Crystal  Symmetry  Case  Theory  Remark  Result  measured
InHgAsS3  Cc, no. 9  (001)-plane biaxial strain: +0.75%  DFT-PBE  -  unit-cell parameter a 7.109 Å; b lattice parameter 11.82 Å; lattice parameter c 8.164 Å; mass density 5.052 g cm⁻³; mean nearest-neighbor separation 2.433 Å; shortest As–neighbor distance in the first coordination shell 2.267 Å  -
CoNiGe2  Pmn21  -1% biaxial strain in the (001) plane  DFT (LDA)  -  density of electronic states g(E) within roughly 0.2 eV on either side of the Fermi level 0.369 states/eV per atom; strain energy 2.300 meV/atom; average in-plane stress (tensile positive) -2.922 GPa  -
MnFe2  Fmmm  +1.6% biaxial strain in the (010) plane  PET-OMat-S (machine-learned potential)  -  atomic volume 11.5 Å³ per atom  -
MgRuO3  R-3, no. 148  -  DFT-PBEsol  doubtful: the run may have ended in a false, metastable or unconverged electronic or spin state  density of electronic states g(E) within roughly 0.2 eV on either side of the Fermi level 0.871 states/eV per atom; largest local magnetic moment (spin contribution) 0.027 μB  -
CuCo5S8  F-43m, no. 216  -  DFT-PBEsol  -  atomic volume 14.1 Å³ per atom  -
Al4ISe2S  Cm  -  DFT-PBE  -  mass density 2.817 g cm⁻³; mean nearest-neighbor separation 2.488 Å; unit-cell parameter a 11.75 Å; b lattice parameter 5.930 Å; lattice parameter c 8.934 Å; conventional unit cell angle β 126.5 °  -
thallium gallium selenide  -  isolated sheet  HSE06@PBE  -  calculated minimum direct energy gap 1.556 eV  -
Rb2LiBiCl6  P4/mmm  -  DFT-PBEsol  -  atomic volume 30.2 Å³ per atom  -
ordered CdSe0.5S0.5  P63mc, no. 186  -  HSE06@PBE  -  calculated minimum direct energy gap 1.583 eV  -
ordered YTa0.5Nb0.5O4  C2, no. 5  -  RPBE  -  hole effective mass (harmonic mean over directions) 1.847 m_e  -
alpha-SnSe  Pnma  -  GW (G₀W₀@PBE)  doubtful: the k-points may have missed a band edge, or a crossing of bands  calculated electronic band gap 0.82 eV  band gap 0.9 eV (orthorhombic)
RuCoIr2Si8  P2/m  -3% uniaxial strain along [010]  DFT-PBE  -  density of electronic states g(E) within roughly 0.4 eV on either side of the Fermi level 0.422 states/eV per atom; strain energy 2.317 meV/atom; uniaxial normal stress (compression negative) -1.750 GPa  -
ordered Ga0.5Al0.5N  P3m1, no. 156  at 0.5 GPa  B3LYP  -  calculated electronic band gap 4.40 eV  -
TiHfSi  P63/mmc  -  DFT-PBEsol  -  atomic volume 16.2 Å³ per atom  -
CoNiSi4  R-3m  -1% biaxial strain in the (10-10) plane  GFN1-xTB (tight binding)  -  atomic volume 14.1 Å³ per atom  -
EuPdCdZn  F-43m, no. 216  -  DFT-PBEsol  -  unit-cell parameter a 6.829 Å; mass density 9.096 g cm⁻³; mean nearest-neighbor separation 2.957 Å  -
Co2NiSn2S2  C2/m, no. 12  uniaxially strained by -1% along [001]  DFT-PBE  -  atomic volume 16.1 Å³ per atom  -
Fe5Ni2  C2/m  -  MACE-MPA-0 (machine-learned potential)  -  ΔEf 0.05 eV per atom  -
RhIr2  P-3m1, no. 164  -  MACE-MPA-0 (machine-learned potential)  -  atomic volume 14.3 Å³ per atom  -
Sn3S2Se  P-3m1  +5.4% shear strain between [0001] and [1-100]  MACE-MPA-0 (machine-learned potential)  -  strain energy 8.148 meV/atom; τ 1.884 GPa  -
indium mononitride  -  (11-20)-plane biaxial strain: +1%  DFT (r2SCAN)  -  atomic volume 15.8 Å³ per atom  unstrained InN (P63mc): volume 15.39 Å³/atom (diffraction)
NaHg2  P6/mmm, no. 191  -  DFT (LDA)  -  density of electronic states g(E) within roughly 0.2 eV on either side of the Fermi level 0.317 states/eV per atom  -
Ba2Sr2Ni3F14  P-62m, no. 189  -  DFT (r2SCAN)  -  largest local magnetic moment (spin contribution) 1.760 μB  -
Ga3Al5N8  Pm  -  DFT-PBEsol  -  lowest optical-branch frequency at the BZ center (negative for an imaginary mode) 120.8 cm-1; mean high-frequency relative permittivity 5.016; orientationally averaged refractive index in the long-wavelength limit 2.240  -